UNb2O7 (Cmcm): calculated and measured properties

Volume
- calculated, r²SCAN+U: 13.05 Å³/atom
- calculated, r2SCAN meta-GGA: 12.98 Å³/atom
- lab: 12.96 Å³/atom (diffraction)